First-principles data

With HSE06+D3, we obtain for tetragonal silicon tetrachloride (SiCl4) (I-42m, No. 121) (remark: without LO-TO splitting) a top optical phonon of 600 cm⁻¹. Calculations on ZnIn2Se4 (P-42m) (+1% biaxial strain in the (001) plane) with r2SCAN meta-GGA (remark: without LO-TO splitting) yield a top optical phonon of 209 cm⁻¹. Calculations on Cu2ZnGeTe4 (I-4) (-0.5% biaxial strain in the (110) plane) with GGA-PBEsol (remark: without LO-TO splitting) yield a top optical phonon of 214 cm⁻¹. With PET-OMat-S (machine-learned potential), we obtain for cubic PtSi2 (Fm-3m, No. 225) (remark: without LO-TO splitting) a top optical phonon of 267 cm⁻¹. With HSE12s, we obtain for orthorhombic scandium digermanide (ScGe2) (Cmcm, No. 63) ((001)-plane biaxial strain: +2%) (remark: without LO-TO splitting) a top optical phonon of 272 cm⁻¹. Calculations on hexagonal ZnAu (P-6m2, No. 187) with rev-vdW-DF2 (remark: without LO-TO splitting) yield a top optical phonon of 153 cm⁻¹. With HSE06 hybrid DFT, we obtain for rhombohedral AlGa3N4 (R3m, No. 160) (uniaxial [11-20] strain of +1.6%) (remark: without LO-TO splitting) a top optical phonon of 792 cm⁻¹. Calculations on hexagonal CuGdO2 (P6_3/mmc, No. 194) with MACE-MPA-0 (machine-learned potential) (remark: without LO-TO splitting) yield a top optical phonon of 691 cm⁻¹. With GFN1-xTB (tight binding), we obtain for BeSe (P42/mnm) (-1% uniaxial strain along [001]) (remark: without LO-TO splitting) a top optical phonon of 616 cm⁻¹. When BeSe (F-43m) is measured, the highest zone-centre phonon is 501 cm⁻¹ (film, Raman scattering). With PBEsol+U, we obtain for CuBSSe (Cc) (remark: without LO-TO splitting) a top optical phonon of 651 cm⁻¹. With r2SCAN meta-GGA, we obtain for cubic AuSr2Sb (Fm-3m, No. 225) (remark: without LO-TO splitting) a top optical phonon of 119 cm⁻¹. Calculations on rhombohedral TlBiF6 (R-3, No. 148) (+2.4% (10-10) biaxial strain, out-of-plane dimension fixed) with r2SCAN meta-GGA (remark: without LO-TO splitting) yield a top optical phonon of 507 cm⁻¹. With DFT-LDA, we obtain for orthorhombic BiGaS4 (Cmmm, No. 65) (remark: without LO-TO splitting) a top optical phonon of 299 cm⁻¹. Calculations on tetragonal Ga2In2P3As (P-4m2, No. 115) with GFN1-xTB (tight binding) (remark: without LO-TO splitting) yield a top optical phonon of 352 cm⁻¹. Calculations on hexagonal Ti2Se (P6_3/mmc, No. 194) with HSE06 hybrid DFT (remark: without LO-TO splitting) yield a top optical phonon of 348 cm⁻¹. With PET-OMat-S (machine-learned potential), we obtain for tetragonal Ir5TiP (P4/mmm, No. 123) (remark: without LO-TO splitting) a top optical phonon of 346 cm⁻¹.